Simulation summary

When cubic Hf3InC (space group No. 221) is calculated with r2SCAN+rVV10, the cell volume per atom is 18 Å³/atom.
When triclinic Cu2Hg3Ga2S2Cl6 (space group No. 2) is calculated with HSEsol, the cell volume per atom is 29 Å³/atom.
We ran r²SCAN on orthorhombic ScBO3 (space group No. 63) and found that its cell volume per atom is 10 Å³/atom. Measurements on ScBO3 (R-3c) find a volume of 9.93 Å³/atom (diffraction).
We ran r²SCAN on monoclinic MnFe6Co2 (space group No. 12) and found that its cell volume per atom is 12 Å³/atom.
We ran r2SCAN+U on Tm3Ni2TaO9 (space group P21/c) and found that its cell volume per atom is 11 Å³/atom.
We ran r²SCAN on monoclinic Y2Ge2O7 (space group No. 12) and found that its cell volume per atom is 14 Å³/atom. Experimentally, Y2Ge2O7 (P43212) has a volume of 13.01 Å³/atom (295 K, diffraction).
We ran r2SCAN+rVV10 on HgP2 (space group Pna21) and found that its cell volume per atom is 23 Å³/atom.
We ran r²SCAN on tetragonal ZrTcGe (space group No. 129) and found that its cell volume per atom is 17 Å³/atom.
We ran r²SCAN on tetragonal Sr2GaIrAsO3 (space group No. 129) and found that its cell volume per atom is 16 Å³/atom.
We ran r²SCAN on hexagonal Ti2VMoC4 (space group No. 194) and found that its cell volume per atom is 10 Å³/atom.
We ran r²SCAN on Fe4GeSe6 (space group P-4m2) and found that its cell volume per atom is 24 Å³/atom.
When trigonal In4Ga3N7 (space group No. 144) is calculated with r²SCAN, the cell volume per atom is 14 Å³/atom.